| Compound | Space group | System | Method | Remark | net spin moment [μB per atom] | experiment |
|---|---|---|---|---|---|---|
| L12 FePd3 | - | ε_biax = +2.4% in the (110) plane, all other strains zero | r2SCAN | - | 1.10 | unstrained FePd3 (Pm-3m): saturation moment per atom = 1.09 μB (experimental moment per formula unit) |
| vanadium osmium boride V2OsB2 | P4/mnc | - | PBE | - | 0.00 | - |
| strontium titanium ruthenium oxide Sr2TiRuO6 | I4/m | same cell size and shape as Sr2HfRuO6 | PBEsol | - | 0.20 | - |
| manganese cobalt silicide Mn3CoSi4 | R3 | -3% axial strain along [0001] at fixed cross-section | PBE | - | 0.21 | - |
| vanadium tin sulfide VSnS4 | P2/m | - | r²SCAN+rVV10 | - | 0.17 | - |
| MnSe2O6 | P21/c | +3% uniaxial strain along [001] | PBEsol | - | 0.33 | - |
| FeCo2Pt | Pmm2 | - | LDA (VWN) | - | 1.53 | - |
| Ca3VRuO7 | I4mm | - | PBE+U | - | 0.00 | - |
| K2OsH5Br | I4mm | - | PBEsol | not the ground state | 0.22 | - |
| L11 NiCu | R-3m | - | LDA | - | 0.00 | - |
| TiMoHf2 intermetallic | Fm-3m | - | r2SCAN | - | 0.00 | - |
| ruthenium niobium oxide RuNbO4 | Cmmm | (100) plane strained biaxially by +0.8% | PBE | - | 0.01 | - |
| Na6Ni5Ag2O10 | Cm | - | r2SCAN | - | 0.26 | - |
| nickel oxide NiO | P42/mnm | same cell size and shape as ZnO | PBE | - | 0.98 | - |
| CeZn5 intermetallic | P6/mmm | - | RPBE+D3 | - | 0.13 | - |
| iron nickel boride FeNiB2 | I-4m2 | (100) plane strained biaxially by +3.6% | PBE | - | 0.32 | - |